Simulation summary

Calculations on Ag2InF5 [Cmcm] (+1% biaxial strain in the (010) plane) with DFT-HSE06 yield a calculated minimum direct energy gap of 3.111 eV.
Calculations on C$_5$H$_7$Br$_2$N$_5$ [Pnma, orthorhombic] with HSE06+D3 yield a calculated minimum direct energy gap of 3.591 eV.
Calculations on HfS$_3$ (hafnium trisulphide) [P2$_1$/m, monoclinic] (+1% uniaxial strain along [010], other dimensions held) with SCAN0 yield a calculated minimum direct energy gap of 2.957 eV. Experiment gives HfS3 (monoclinic ZrSe3-type, P21/m) a smallest direct gap of 2.3 eV (nanostructure, UV-vis-NIR absorption).
Calculations on C$_8$H$_6$N$_2$O$_2$S$_4$ [P$\bar{1}$, triclinic] with r2SCAN+D3(BJ) yield a calculated minimum direct energy gap of 1.354 eV.
With revTPSS, we obtain for Sn$_5$S$_2$Se$_2$Te [R3m, rhombohedral] a calculated minimum direct energy gap of 0.246 eV.
Calculations on C$_8$H$_{10}$N$_2$ [P2$_1$/c, monoclinic] (at 2 GPa) with evGW@r2SCAN yield a calculated minimum direct energy gap of 10.08 eV.
Calculations on MgSc$_2$HfO$_6$ [R$\bar{3}$, rhombohedral] with vdW-DF3-opt2 yield a calculated minimum direct energy gap of 4.730 eV.
Calculations on C$_2$ClNO [P$\bar{1}$, triclinic] with evGW0@r2SCAN yield a calculated minimum direct energy gap of 7.355 eV.
With evGW0@PBEsol, we obtain for AuCl$_3$ (auric chloride) [P2$_1$/c, monoclinic] a calculated minimum direct energy gap of 3.342 eV.
With DFT-HSE06, we obtain for AlPO$_2$Se$_2$ [P1, triclinic] a calculated minimum direct energy gap of 3.868 eV, a m$_h$* (harmonic average over directions) of 1.089 mₑ, a G$_{VRH}$ of 18.89 GPa, a Hill-averaged Young's modulus of 45.42 GPa, a Poisson's ratio (Voigt–Reuss–Hill average) of 0.202 and a longitudinal wave velocity of the polycrystalline aggregate of 4.000 km s⁻¹.
Calculations on Ba2TiSnO6 [Fm-3m] (-1.5% biaxial strain in the (001) plane) with B3LYP yield a calculated minimum direct energy gap of 5.140 eV.
With PBE0@PBE, we obtain for BaSrZr$_2$O$_6$ [Imm2, orthorhombic] (-1% uniaxial strain along [100]) a calculated minimum direct energy gap of 6.146 eV.
Calculations on Sr2TiPbO6 [R-3] with QSGW yield a calculated minimum direct energy gap of 4.546 eV.
Calculations on K$_4$CuAgSbBi [Cm, monoclinic] with EV93 yield a calculated minimum direct energy gap of 1.496 eV.
Calculations on andalusite (Al$_2$SiO$_5$) (at 4 GPa) with DFT-PBEsol yield a calculated minimum direct energy gap of 4.985 eV. Measurements on Al2SiO5 (andalusite, Pnnm) at ambient pressure find a band gap of 9.2 eV (300 K, normal-incidence specular reflectance).
Calculations on C4H5BrClN3 [P-1] (+1.5% biaxial strain in the (001) plane) with HSE06+D3 yield a calculated minimum direct energy gap of 3.591 eV, a m$_h$* (harmonic average over directions) of 2.001 mₑ, a strain energy of 0.012 meV/atom and an avg. in-plane stress (+ = tension) of 0.180 GPa.